First-principles data

* Hf2Mn3Si4 (P21/c, No. 14): DFT-r2SCAN atomic volume 14.4 Å³/atom
* C13H15N3O3 (Cc, No. 9): r2SCAN+rVV10 atomic volume 8.6 Å³/atom
* chromium pentafluoride (P21, No. 4): r2SCAN+U+rVV10 atomic volume 12.7 Å³/atom
* Ta2NbIr3 (Imma, No. 74): DFT-r2SCAN atomic volume 15.9 Å³/atom
* Ta2NiAu (P4mm): DFT-r2SCAN atomic volume 15.9 Å³/atom
* ScCuAg (P4/nmm, No. 129): DFT-r2SCAN atomic volume 16.7 Å³/atom
* YSc2Sb3 (I4/mmm, No. 139): r2SCAN+rVV10 atomic volume 26.7 Å³/atom
* Ca3HgI8 (R-3m): r2SCAN+rVV10 atomic volume 39.4 Å³/atom
* Y3RhPt2AlSn2 (Amm2): DFT-r2SCAN atomic volume 20.8 Å³/atom
* NbMoZn4 (F-43m, No. 216): DFT-r2SCAN atomic volume 14.2 Å³/atom
* PtCuZn3 (C2/c): DFT-r2SCAN atomic volume 13.5 Å³/atom
* sodium hydrogen difluoride (I4/mcm, No. 140): DFT-r2SCAN atomic volume 9.5 Å³/atom [measured: NaHF2 (R-3m): volume 11.98 Å³/atom (diffraction)]